First-principles data

Li$_{2}$CaGeO$_{4}$ (lithium calcium germanate) (I-42m) | HSE | theoretical E$_{g}$^dir: 6.22 eV
BaI$_{2}$ (barium iodide) (Pmn2$_{1}$) | r²SCAN+rVV10 | mean atomic volume: 47.8 Å³ per atom; vs measured: BaI2 (Pnma): volume = 42.18 Å³/atom (diffraction)
MgCl$_{2}$ (magnesium chloride) (Pnma) | r²SCAN+rVV10 | mean atomic volume: 21.7 Å³ per atom; vs measured: MgCl2 (P-3m1): volume = 22.68 Å³/atom (diffraction)
Lu$_{2}$IrHg (Fm-3m) | r²SCAN | theoretical VBM–CBM gap: 0.00 eV
Lu$_{2}$IrSiTe (P6$_{3}$/mmc) | r²SCAN | density ρ: 10.17 g/cm^3 | decomposition energy (negative if stable): 34 meV/atom | E$_{coh}$: 5.78 eV per atom | D(E$_{F}$): 0.53 per eV per atom
Li$_{3}$NiUO$_{5}$ (Cm) | r²SCAN | density ρ: 6.54 g/cm^3 | decomposition energy (negative if stable): 13 meV/atom | E$_{coh}$: 5.39 eV per atom
half-Heusler MgCuSb | isotropic Eliashberg theory in PBEsol | isotropic Eliashberg T$_{c}$: 0.0 K
LiNiSb (P-43m) | r²SCAN | volume-normalized absorption cross-section of a small spherical particle in water, averaged over λ = 700–1350 nm: 6.9 μm² per μm³ | volume-normalized absorption cross-section of a small spherical particle in water, averaged over λ = 400–700 nm: 32.0 μm² per μm³
Lu2Se2ClF (Cmcm) | r²SCAN+D4 | E$_{f}$: -2.71 eV per atom
Na2CdO2 (I4/mmm) | DD-r²SCANH with spin-orbit coupling | DD-r²SCANH E$_{g}$(min. direct) − E$_{g}$(fundamental): 0.16 eV
Ge$_{3}$TeI$_{2}$Br$_{2}$ (C2) | r²SCAN+rVV10 | magnetization M: 0.00 μB per atom
La$_{2}$Os$_{2}$I (P6$_{3}$/mmc) | r²SCAN+rVV10, from the Fermi surface | average plasma frequency ω$_{p}$: 2.19 eV
PtZrSe$_{4}$ (P2/c) | HSE | theoretical VBM–CBM gap: 1.25 eV
LiTi$_{2}$B$_{2}$H$_{2}$ (R-3m) | GGA-PBEsol | density ρ: 3.40 g/cm^3 | D(E$_{F}$): 0.58 per eV per atom
AgNO3·H2O (P1) | HSE | theoretical VBM–CBM gap: 3.40 eV
Ba$_{2}$BeP$_{2}$ (Ibam) | r²SCAN+rVV10 | magnetization M: 0.00 μB per atom